DFT results

PBEsol gives Al2PAs (space group P-1) a lattice constant a of 3.650 Å, a lattice constant b of 6.354 Å, a lattice constant c of 6.879 Å, a density of 3.926 g/cm³, a mean distance to the nearest neighbour of 2.533 Å and a mean distance from Al to its 6 nearest neighbours of 2.568 Å.

r2SCAN predicts that SrMgZn2Ga2 (space group C2/m) has a lattice constant a of 7.569 Å, a lattice constant b of 4.363 Å, a lattice constant c of 7.482 Å, a density of 5.137 g/cm³, a mean distance to the nearest neighbour of 2.717 Å and a mean distance from Zn to its 3 nearest neighbours of 2.525 Å.

HSE06 predicts that a substitutional sulfur impurity at the oxygen site (SO) (site 1 of 8) in ordered Hf0.5Ti0.5GeO4 (space group Pm) (6.25% S) has a lattice constant a of 4.675 Å, a lattice constant b of 3.025 Å, a lattice constant c of 9.265 Å, a mean distance from the doped site to its 3 nearest neighbours of 2.239 Å and a change in volume per atom of 5.654 %.

r2SCAN gives a substitutional selenium impurity at the phosphorus site (SeP) in YNiP2 (space group I-4m2) (1 in 18) a lattice constant a of 3.819 Å, a lattice constant c of 9.163 Å, a mean distance from the doped site to its 3 nearest neighbours of 2.399 Å and a change in volume per atom of 0.857 %.

r2SCAN gives a substitutional tungsten impurity at the potassium site (WK) in potassium tantalate (space group Pm-3m) (1 in 8) a lattice constant a of 3.981 Å, a mean distance from the doped site to its 12 nearest neighbours of 2.751 Å and a change in volume per atom of -1.144 %.

r2SCAN gives a substitutional molybdenum impurity at the tungsten site (Mo_{W}) (site 4 of 5) in V2W5C2N5 (space group P3m1) (6.67% Mo) a lattice constant a of 2.849 Å, a lattice constant c of 19.54 Å, a mean distance from the doped site to its 6 nearest neighbours of 2.170 Å and a change in volume per atom of -0.073 %.

r2SCAN predicts that In7GaAs7Sb (space group Cm) has a lattice constant a of 12.20 Å, a lattice constant b of 8.639 Å and a lattice constant c of 8.654 Å.

r2SCAN+rVV10 predicts that ZrTi2Te6 (space group P-31m) has a lattice constant a of 6.693 Å and a lattice constant c of 6.652 Å.

r2SCAN gives MgZr3Ni8 (space group Cm) a lattice constant a of 8.394 Å, a lattice constant b of 4.846 Å and a lattice constant c of 8.420 Å.

r2SCAN gives tau-manganese aluminum (space group P4/mmm) a lattice constant a of 2.721 Å and a lattice constant c of 3.624 Å. As measured, it has a = 2.773, c = 3.608 Å (powder, synchrotron X-ray diffraction).

HSE06 gives AgBiF4 (space group P4/mmm) a lattice constant a of 3.971 Å, a lattice constant c of 5.908 Å, a density of 7.003 g/cm³, a mean distance to the nearest neighbour of 2.412 Å and a shortest distance between two atoms of 2.379 Å.

r2SCAN gives P substituting for S in BiGaO2S (space group P4mm) (1 in 6) a lattice constant a of 3.784 Å, a lattice constant c of 5.690 Å, a mean distance from the doped site to its nearest neighbour of 2.285 Å and a change in volume per atom of 0.632 %.

r2SCAN gives a substitutional molybdenum impurity at the magnesium site (MoMg) (11-fold site) in Mg9Si5 (space group P63/m) (1 in 18) a lattice constant a of 7.125 Å, a lattice constant c of 12.05 Å, a mean distance from the doped site to its 11 nearest neighbours of 2.943 Å and a change in volume per atom of -2.944 %.

r2SCAN gives a substitutional manganese impurity at the titanium site (MnTi) in Ti2Pt3Ni3 (space group Pmmm) (1 in 8) a lattice constant a of 3.717 Å, a lattice constant b of 3.794 Å, a lattice constant c of 7.538 Å, a mean distance from the doped site to its 12 nearest neighbours of 2.682 Å and a change in volume per atom of -0.099 %.

PBEsol gives KPrO2 (space group R-3m) a lattice constant a of 3.574 Å, a lattice constant c of 18.49 Å, a density of 5.163 g/cm³, a mean distance to the nearest neighbour of 2.483 Å and a shortest distance between two atoms of 2.374 Å. In experiments on KPrO2 (R-3m), a = 3.64, c = 18.65 Å (α-NaFeO2 type).

r2SCAN predicts that Nb5SnGe2 (space group Fmmm) has a lattice constant a of 9.643 Å, a lattice constant b of 9.643 Å and a lattice constant c of 12.16 Å.